Calculated properties

[PBE] MnB4 in Pnnm, no spin: V/N = 7 Å³/atom; vs experimental value: MnB4 (C2/m): volume = 7.33 Å³/atom (diffraction)
[GFN1-xTB (tight binding)] HfTi3O8 in Cmmm, +0.75% biaxial strain in the (010) plane (remark: doubtful): CBM effective mass = 1.43 mₑ
[LDA] Hg7SeSTe5 in Cm, +1.5% (001) biaxial strain: lattice parameter along the a axis = 19.63 Å, unit cell dimension b = 4.543 Å, c lattice constant = 10.84 Å, ρ_calc = 8.010 g/cm^3, ⟨dNN⟩ = 2.698 Å, distance from tellurium to the closest atom in its first coordination shell = 2.779 Å
[TPSS] Fe6TiGe6 in P6/mmm: near-Fermi-level density of states (DOS, window half-width ≈ 0.4 eV) = 0.753 states/eV per atom, spin polarization near the Fermi level = -11.00 %, largest atomic spin magnetic moment = 2.042 Bohr magnetons; vs experimental value: ordered moment = 1.68 μB (for Fe, 2 K, powder neutron diffraction)
[GLLB-SC] tetragonal PbTiO3 in P4mm, +1.5% uniaxial strain along [110]: computed direct band gap = 4.269 eV
[PET-OMat-S (machine-learned potential)] IrPtGe2 in Pmn21, +1.6% biaxial strain in the (001) plane: strain energy per atom = 6.847 meV per atom, direction-averaged in-plane stress σip (positive for tension) = 4.085 GPa
[PBE+U] Ba2LaMn4O8 in Cmmm: largest atomic spin magnetic moment = 4.420 Bohr magnetons
[PBEsol] CaSrF4 in P4/nmm: lattice parameter along the a axis = 3.942 Å, c lattice constant = 11.22 Å, ρ_calc = 3.878 g/cm^3, ⟨dNN⟩ = 2.407 Å
[MACE-MPA-0 (machine-learned potential)] Ni3Ca2SrO6 in Cmmm: compression modulus = 84 GPa
[GW (G0W0 from LDA)] B3 zinc oxide: computed energy band gap = 2.2 eV; vs experimental value: band gap = 3.27 eV (zinc blende)
[PET-OMat-S (machine-learned potential)] Ru3VZr2Si3 in Amm2, -4.5% [100] uniaxial strain: strain energy per atom = 15.10 meV per atom, uniaxial stress (+ tensile, − compressive) = -6.326 GPa
[PBE] Ti3Ba3O8 in C2/m, +1% [100] uniaxial strain: lattice parameter along the a axis = 10.19 Å, unit cell dimension b = 5.670 Å, c lattice constant = 7.015 Å, ρ_calc = 5.604 g/cm^3, ⟨dNN⟩ = 2.154 Å, distance from oxygen to the closest atom in its first coordination shell = 1.899 Å
[PBE] ScSbSe2Te, sheet (remark: doubtful): electron affinity = 4.1 eV
[r2SCAN] ε-niobium nitride: V/N = 11 Å³/atom; vs experimental value: NbN (Fm-3m): volume = 10.57 Å³/atom (diffraction)
[LDA] MoTaO4 in P2_1/c: V/N = 10 Å³/atom
[LDA] PdCo in P4/mmm: net spin moment = 1.1 μ_B/atom; vs experimental value: PdCo (Fm-3m): saturation moment per atom = 1.16 μB (extrapolated to 0 K and infinite field, magnetic induction)
[GW (G0W0 from PBE)] cubic aluminum nitride in F-43m, +1% [001] uniaxial strain: computed energy band gap = 4.6 eV; vs experimental value: unstrained AlN (zinc blende, F-43m): band gap = 5.34 eV (indirect)
[GLLB-SC] SnGeO2 in P4/nmm, +1% uniaxial strain along [110]: computed energy band gap = 1.7 eV
[r2SCAN] BeSeO4 (beryllium selenate) in I-4 (remark: without LO-TO splitting): highest optical phonon frequency at Γ = 906 cm-1
[CHGNet 0.3.0 (machine-learned potential)] FeVO4 (iron vanadate) in Immm: V/N = 10 Å³/atom; vs experimental value: FeVO4 (Cmcm): volume = 11.86 Å³/atom (diffraction)
[PW91] SnZn4SeTe4 in P4mm: V/N = 29 Å³/atom
[PET-OMat-S (machine-learned potential)] PtCuAg in P3m1: elastic stiffness c44 = 38.16 GPa, polycrystalline Poisson's ratio ν (Hill average) = 0.342, polycrystalline longitudinal sound velocity = 4.057 km/s, transverse sound velocity vt of the polycrystalline aggregate = 1.990 km/s, Debye temperature from elastic constants = 269.5 K
[LDA] InB5N5P in P3m1: V/N = 10 Å³/atom
[PBEsol] LiNa2S3 in Amm2 (remark: without LO-TO splitting): highest optical phonon frequency at Γ = 459 cm-1